[DFT-r2SCAN] Pd1 Y8 in P6̄2m, biaxial ε_∥ = -2.4%, (0001) plane: mean atomic volume = 29.6 Å³/atom
[HSEsol] Ag1 Rh7 in Fm3̄m, biaxial ε_∥ = +2.4%, (001) plane: mean atomic volume = 13.9 Å³/atom
[r2SCAN+D3(BJ)] C8H6BrN3O2 in P-1, at 1 GPa: mean atomic volume = 10.0 Å³/atom; vs observed: C8H6BrN3O2 (P-1) at ambient pressure: volume 11.27 Å³/atom (298 K, diffraction)
[PET-MAD-S 1.6 (machine-learned potential)] S1 Se1 Sn4 Te2 in Cmmm, P = 2 GPa: mean atomic volume = 28.3 Å³/atom
[DFT-r2SCAN] Pb7 S1 Te6 in C2/m: mean atomic volume = 33.6 Å³/atom
[DFT-r2SCAN] Cu7 Ni2 Sn3 in Imm2: mean atomic volume = 13.6 Å³/atom
[DFT-HSE06] Ni1 Pd6 in C2/m: mean atomic volume = 14.7 Å³/atom
[DFT-HSE06] Ag2 Al1 Ca2 Sn3 in Cm, P = 0.5 GPa: mean atomic volume = 23.9 Å³/atom
[PET-MAD-S 1.6 (machine-learned potential)] Nb1 P1 V2 in Cmcm: mean atomic volume = 14.1 Å³/atom
[DFT-HSE06] LiNaPb2Cl6 in R3, R3 order with 25% unlike pairs: mean atomic volume = 27.8 Å³/atom
[DFT (LDA)] Ca2 In1 in Cmcm, P = 1.5 GPa: mean atomic volume = 28.3 Å³/atom; vs observed: Ca2 In1 (Pnma) at ambient pressure: volume 32.53 Å³/atom (diffraction)
[HSE06+D3] Hf1 Se6 Zr2 in P3̄1c: mean atomic volume = 25.8 Å³/atom
[vdW-DF-cx] Ba2 I6 Sr1 in P6̄2m, under uniaxial strain of -1.6% in the [112̄0] direction: mean atomic volume = 38.9 Å³/atom
[r2SCAN+rVV10] Cu1 S2 Se1 Si1 in C2/m, biaxial ε_∥ = +3.6%, (001) plane: mean atomic volume = 21.4 Å³/atom
[DFT (LDA)] AgC5N6H3 in P21/c, +1.2% uniaxial strain along [001]: mean atomic volume = 9.7 Å³/atom; vs observed: unstrained AgC5N6H3 (P21/c): volume 10.72 Å³/atom (273 K, diffraction)
[DFT-HSE06] Co1 Ni4 Pt1 W6 in Amm2, biaxial ε_∥ = -4.5%, (100) plane: mean atomic volume = 12.6 Å³/atom